Computed values

When Cs2TaOCl5 (I4mm) is calculated with DD-RSH-CAM, the computed bandgap energy is 6.15 eV. Experimentally, unstrained LaF3 (P-3c1) has a band gap of 10.0 eV (approximate value). When LaF3 (P63/mmc) (+2% uniaxial strain along [0001], other dimensions held) is calculated with GW (G0W0@PBEsol), the computed bandgap energy is 10.64 eV. We ran WC on Ni7Mg (Fm-3m) (ε_biax = +1% in the (001) plane, all other strains zero) (remark: doubtful) and found that its magnetic moment is 0.41 μB per atom. When MgPb3S3Se (R3m) is calculated with PBEsol, the computed minimum vertical band gap is 0.492 eV. When Si2C3 (Imm2) is calculated with GFN1-xTB (tight binding), the volume is 10.5 A^3/atom. We ran HSEsol on Ca2SiSe4 (Cmmm) and found that its computed bandgap energy is 0.80 eV. When TiCu5 (F-43m) (+1% [110] uniaxial strain) is calculated with r2SCAN, the N(E) within ~0.2 eV of EF is 0.668 states/eV per atom, the E_strained − E_unstrained is 0.748 meV/atom and the σ (uniaxial, tension positive) is 1.865 GPa. We ran TM on D022 NbAl3 and found that its volume is 15.6 A^3/atom. When scheelite ZrGeO4 (ε_biax = -1.5% in the (001) plane, all other strains zero) is calculated with PBEsol, the computed minimum vertical band gap is 4.266 eV. We ran PET-MAD-S 1.6 (machine-learned potential) on double perovskite Sr2CoNbO6 (Fm-3m) and found that its compression modulus is 178 GPa. We ran HSE06 on AgZrNO (P4/mmm) (external pressure of 10 GPa) and found that its computed bandgap energy is 0.00 eV. We ran vdW-DF2 on MgAg2SnSe4 (I-42m) (-1.5% (110) biaxial strain) and found that its E_strained − E_unstrained is 2.631 meV/atom and its ⟨σ∥⟩ (tension positive) is -0.913 GPa. Experiment gives unstrained KSnAs (P63mc) a volume of 31.21 Å³/atom (diffraction). We ran LDA on KSnAs (P63mc) (+1% biaxial strain in the (10-10) plane) and found that its volume is 29.8 A^3/atom. We ran HSE06+D3 on C12H12N2Te2 (P-1) and found that its computed bandgap energy is 2.27 eV. We ran r2SCAN on Co3IrNi4 (P4/mmm) and found that its N(E) within ~0.2 eV of EF is 0.962 states/eV per atom, its spin polarization near the Fermi level is -51.64 % and its largest atomic spin magnetic moment is 1.980 μ_B. When Pd2SeS3 (P2_1) is calculated with optB86b-vdW (remark: doubtful: it includes the strain energy of another functional's geometry), the E_form is -0.35 eV/atom. When Ti5CrMn6 (Immm) (external pressure of 2.5 GPa) is calculated with mBEEF, the N(E) within ~0.4 eV of EF is 0.951 states/eV per atom. When SnMgSe2 (Pmmn) is calculated with DSH, the optical reflectivity at a wavelength of 589 nm is 38.64 %, the refractive index at 589 nm is 4.149, the refractive index at 193 nm is 1.733 and the optical constant k at λ = 193 nm is 1.791. In the lab, CuO (tenorite, C2/c) shows a formation enthalpy of -157.3 kJ/mol (298 K). When CuO (C2/m) is calculated with MACE-MPA-0 (machine-learned potential), the E_form is -0.64 eV/atom. We ran WC on RbBeAs (P6_3/mmc) (in the RbBeP lattice) and found that its computed bandgap energy is 0.32 eV. We ran PBEsol on MgIr2C6 (Cmmm) and found that its E_form is 2.03 eV/atom. When NbAu2 (P6/mmm) is calculated with rev-vdW-DF2, the N(E) within ~0.2 eV of EF is 0.343 states/eV per atom and the average Fermi velocity is 5.694 10⁵ m/s. When Pb2Ge2SSe3 (I4/mmm) (external pressure of 4 GPa) is calculated with r2SCAN, the volume is 24.0 A^3/atom. When Mg2CoCuO6 (R3) is calculated with LDA, the magnetic moment is 0.10 μB per atom. When MnNi2Li (Fm-3m) (in the MnPd2Li lattice) is calculated with PBEsol+SOC, the magnetic moment is 1.13 μB per atom. When Ni2ZrSnO6 (R3) (FM state) is calculated with sX-LDA, the computed bandgap energy is 4.92 eV. When Ta2VMo5 (I4/mmm) is calculated with PBEsol, the compression modulus is 254 GPa. When LiHfRhPb (F-43m) is calculated with r2SCAN, the volume is 17.1 A^3/atom. We ran SevenNet-l3i5 (machine-learned potential) on Ta3Co4Ge4 (Immm) and found that its lowest optical-branch frequency at the BZ center (negative for an imaginary mode) is 47.75 cm⁻¹. When V2RhPd (P4/mmm) is calculated with PET-OMat-S (machine-learned potential), the Hill-averaged shear modulus GH is 93.60 GPa, the polycrystalline Young's modulus (Hill) is 242.4 GPa, the second-order elastic constant C11 is 381.0 GPa, the second-order elastic constant C12 is 68.70 GPa, the second-order elastic constant C13 is 141.6 GPa and the second-order elastic constant C33 is 307.9 GPa. In the lab, MnB (Pnma) shows a = 5.58, b = 2.98, c = 4.15 Å (room-temperature XRD, on the paper's own axes) and a density of 6.45 g/cm³ (FeB type, directly measured, not X-ray, direct density measurement). We ran PBEsol on FeB-type MnB (Pnma) and found that its cell parameter a is 5.361 angstrom, its unit cell dimension b is 2.963 angstrom, its unit-cell edge length c is 4.070 angstrom, its theoretical density is 6.756 g/cm3, its ⟨dNN⟩ is 1.969 angstrom and its shortest B nearest-neighbour distance is 1.799 angstrom. We ran PBEsol on BaCa2Pb (Cmcm) and found that its compression modulus is 22 GPa.